DFT results

Crystal  Symmetry  System  experiment  Method  Theoretical energy band gap [eV]
Hf2ZnN  R-3m  +2.4% biaxial strain parallel to (0001), zero out-of-plane strain  -  HSE06  0.00
SrCaBeP2  Cmc21  -  -  EV93  1.01
K2Na2ZrS3Se  Cm  -  -  HSE06  3.92
KZn2Cd2As3  R-3m  -  -  LDA  0.00
ZnV2O6  Amm2  P = 2 GPa  ZnV2O6 (C2/m) at ambient pressure: band gap = 2.09 eV (powder, diffuse reflectance)  HSEsol  3.19
ordered Mg0.5Zn0.5Sr  Fm-3m  -  -  MS0  0.00
Zr3Se4Te2  P3m1  -  -  HSE06+D3(BJ)  0.00
Nb3VO10  Pm  -  -  DD-r2SCANH  3.80